[r²SCAN] Li2CuCoO4 (P2/m): cell volume per atom = 8.2 Å^3/atom
[r²SCAN] orthorhombic Ti3SiN (Cmcm, No. 63): cell volume per atom = 13.0 Å^3/atom
[r²SCAN] SrSi4O9 (P-6c2): cell volume per atom = 11.9 Å^3/atom
[r2SCAN+rVV10] Ag2HgSnSe2S2 (C2): cell volume per atom = 25.8 Å^3/atom
[r2SCAN+rVV10] monoclinic Sb4Te3Se3 (Cm, No. 8): cell volume per atom = 30.1 Å^3/atom
[HSE06] CrVO4-type vanadium(III) phosphate: cell volume per atom = 10.8 Å^3/atom; vs experiment: volume = 10.65 Å³/atom (diffraction)
[r2SCAN0] orthorhombic Ba24Sr11LuO36 (Pmmm, No. 47), no spin: cell volume per atom = 19.4 Å^3/atom
[HSE06] triclinic La12Ga20O47Se (P1, No. 1): cell volume per atom = 12.9 Å^3/atom
[r2SCANh] monoclinic Zn8MoTe7O32 (C2, No. 5): cell volume per atom = 11.0 Å^3/atom
[HSE06] cubic Ho2MgO4 (Fd-3m, No. 227): cell volume per atom = 14.1 Å^3/atom
[r2SCANh] TiSn7O16 (R-3): cell volume per atom = 10.7 Å^3/atom
[r2SCAN+U] Cu16In7SbO32 (C2): cell volume per atom = 10.3 Å^3/atom
[r2SCANh] monoclinic Sr15ZnGe16O48 (Cm, No. 8): cell volume per atom = 10.8 Å^3/atom
[r2SCAN+rVV10] rhombohedral Pb3CoSn12Te16 (R3m, No. 160): cell volume per atom = 31.6 Å^3/atom
[r²SCAN] Mn31VN32 (I4/mmm): cell volume per atom = 9.2 Å^3/atom
[r²SCAN] monoclinic Nb25S48 (Cm, No. 8): cell volume per atom = 20.0 Å^3/atom
[r2SCAN+D4] triclinic Ag4Ta7SbF48 (P1, No. 1): cell volume per atom = 14.4 Å^3/atom
[r²SCAN] tetragonal Cd3BeSe4 (I-42m, No. 121): cell volume per atom = 25.3 Å^3/atom
[PBEsol] hexagonal Ta5Si3N (P6_3/mcm, No. 193): cell volume per atom = 14.2 Å^3/atom
[r2SCAN+rVV10] Sc3C (R-3m): cell volume per atom = 19.8 Å^3/atom
[r²SCAN] Fe2Al3Si3 (P21/c): cell volume per atom = 13.0 Å^3/atom; vs experiment: volume = 13.52 Å³/atom (294 K, diffraction)
[r²SCAN] orthorhombic Ti4SnN2 (Cmcm, No. 63): cell volume per atom = 13.3 Å^3/atom
[PBEsol] trigonal HfZr3N2 (P-3m1, No. 164): cell volume per atom = 15.8 Å^3/atom
[r²SCAN] monoclinic MnFeSi2 (P2_1, No. 4): cell volume per atom = 11.3 Å^3/atom
[r²SCAN] orthorhombic NdLuO3 (Pnma, No. 62): cell volume per atom = 14.3 Å^3/atom
[r²SCAN] Li2IrGa (F-43m): cell volume per atom = 13.1 Å^3/atom; vs experiment: Li2IrGa (Fm-3m): volume = 13.77 Å³/atom (diffraction)
[r²SCAN] orthorhombic CaNiAl2 (Cmcm, No. 63): cell volume per atom = 18.6 Å^3/atom
[r2SCAN+rVV10] monoclinic AgCd2InSe2S2 (Cm, No. 8): cell volume per atom = 26.3 Å^3/atom
[r²SCAN] orthorhombic lead sulfite (Pnma, No. 62): cell volume per atom = 14.8 Å^3/atom; vs experiment: PbSO3 (P21/m): volume = 14.77 Å³/atom (diffraction)
[rev-vdW-DF2] orthorhombic silicon diselenide: cell volume per atom = 27.8 Å^3/atom; vs experiment: volume = 28.25 Å³/atom (diffraction)
[r²SCAN] SrAl2O4 (P21/c): cell volume per atom = 13.6 Å^3/atom; vs experiment: SrAl2O4 (P21): volume = 13.71 Å³/atom (diffraction)
[r2SCAN+rVV10] rhombohedral ScInTe3 (R3m, No. 160): cell volume per atom = 33.6 Å^3/atom